{"compound": "InCd2AgS4", "space_group": "I-42m", "method": "r2SCAN", "computed least direct gap [eV]": 1.11}
{"compound": "Ga2Ag2TeS3", "space_group": "C2", "method": "G₀W₀@r2SCAN (with r2SCAN's spin-orbit coupling added)", "computed least direct gap by G0W0 with spin-orbit coupling [eV]": 1.97, "computed excess of the least direct gap over the band gap by G0W0 with spin-orbit coupling [eV]": 0.00}
{"compound": "ZnNiSc", "space_group": "Cmcm", "method": "r2SCAN+rVV10", "shear modulus [GPa]": 54, "Young's modulus [GPa]": 141}
{"compound": "(1 0 0) ordered Ta0.5Nb0.5O2 surface", "space_group": "I4_1/a", "method": "r2SCAN", "work function [eV]": 3.66}
{"compound": "magnesium tin nitride", "space_group": "Pna2_1", "method": "HSE06", "computed band gap [eV]": 2.32, "experiment": "MgSnN2 (alloy, Fm-3m): band gap 2.3 eV"}
{"compound": "4H-zinc(II) sulfide", "method": "HSE06", "computed band gap [eV]": 3.41, "experiment": "band gap 3.85 eV (4H)"}
{"compound": "NbBO4", "space_group": "I4_1/amd", "method": "r2SCAN", "electron self-trapping energy [eV]": 0.18, "depth of the self-trapped electron's level [eV]": 0.59}
{"compound": "Mo2Zn3O9", "space_group": "P2_1/m", "method": "HSE06 with spin-orbit coupling where it matters, over all directions", "mean electron mass [m_e]": 5.03}
{"compound": "CuNbHf", "space_group": "P4/nmm", "method": "r2SCAN", "volume [Å³/atom]": 17.1}
{"compound": "ZnAg2GeSeS3", "space_group": "Cm", "method": "HSE06", "computed least direct gap [eV]": 1.44}
{"compound": "(2 0 1) thorium tetraboride surface", "space_group": "P4/mbm", "method": "r2SCAN", "surface energy [J/m2]": 2.02}
{"compound": "MoW12Al7O48", "space_group": "P1", "method": "HSE06", "computed least direct gap [eV]": 3.40}
{"compound": "glaserite-type Ru2NaRb3O8", "method": "r2SCANh", "volume [Å³/atom]": 17.9}
{"compound": "Ag2ZnSnS4", "space_group": "Pc", "method": "HSE06", "net moment [μB/atom]": 0.00}
{"compound": "CuPt2Ti", "space_group": "Pmmn", "method": "r2SCAN", "density [g/cm³]": 14.59, "energy above competing phases [meV/atom]": 17, "cohesive energy [eV/atom]": 5.79, "states at Fermi level [per eV per atom]": 0.42}
{"compound": "W2CuTbO8", "space_group": "P-1", "system": "hydrogen in an interstitial position", "method": "derived from the study of a defect (r2SCAN, against HSE06's band edges), and from the study of self-trapping (r2SCAN, with the carrier's self-interaction removed)", "cost of replacing a hole by a proton [eV]": -0.07}
{"compound": "Sr2O2F2", "space_group": "C2/m", "system": "potassium at the strontium position", "method": "r2SCAN+rVV10, against HSE06's band edges", "defect's acceptor level, above the valence-band top [eV]": 1.99, "defect's deepest level, from the nearer band edge [eV]": 1.99}
{"compound": "MgSiAsP", "space_group": "I212121", "method": "r2SCAN+rVV10, without spin-orbit coupling, averaged at 300 K, over all directions", "mean hole mass [mₑ]": 0.48}
{"compound": "AlCu2BSe4", "space_group": "I-4", "method": "DD-r2SCANH with spin-orbit coupling", "computed band gap [eV]": 2.70}
{"compound": "MnK2As2", "space_group": "Ibam", "method": "r2SCAN", "volume [Å³/atom]": 30.1}
{"compound": "K2AgF4", "space_group": "P21/c", "method": "r2SCAN", "volume [Å³/atom]": 17.8, "experiment": "K2AgF4 (Cmce): volume 17.95 Å³/atom (200 K, diffraction)"}
{"compound": "InMg2AgS4", "space_group": "Pmn2_1", "method": "r2SCAN", "energy of formation [eV/atom]": -1.12}
{"compound": "Sr3CdO", "space_group": "P4/mmm", "method": "r2SCAN+rVV10", "density [g/cm³]": 4.65, "energy above competing phases [meV/atom]": 31, "cohesive energy [eV/atom]": 3.33, "states at Fermi level [per eV per atom]": 0.64}
{"compound": "tin ditelluride", "space_group": "P-3m1", "method": "rev-vdW-DF2", "density [g/cm³]": 6.61, "energy above competing phases [meV/atom]": 70, "states at Fermi level [per eV per atom]": 0.55}
{"compound": "Ag3SmTe3", "space_group": "R-3", "method": "r2SCAN+rVV10", "energy of formation [eV/atom]": -0.66}
{"compound": "HgCu2SiTe3S", "space_group": "Cm", "method": "the study of doping limits (r2SCAN, against HSE06's band edges)", "n-type doping limit below the conduction-band bottom [eV]": 0.36, "p-type doping limit above the valence-band top [eV]": -0.22}
{"compound": "OsSrO3", "space_group": "Pnma", "method": "r2SCAN", "net moment [μB/atom]": 0.40}
{"compound": "GaNpGe2", "space_group": "P4/mmm", "method": "r2SCAN", "largest atomic moment [μB]": 3.40, "magnetisation [T]": 0.00, "size of the spin polarisation at Fermi level [%]": 0.00, "lead of parallel spins over the best other order [meV per magnetic atom]": -129}
{"compound": "TaNb2C2", "space_group": "Immm", "method": "r2SCAN", "computed band gap [eV]": 0.00}
{"compound": "Nb4Co2Te13", "space_group": "C2/m", "method": "r2SCAN+rVV10", "bulk modulus [GPa]": 33}
{"compound": "Zr3Eu5S12", "space_group": "P-62m", "method": "r2SCAN", "bulk modulus [GPa]": 66}
{"compound": "vanadium monoarsenide", "space_group": "Cmcm", "method": "r2SCAN", "volume [Å³/atom]": 16.4}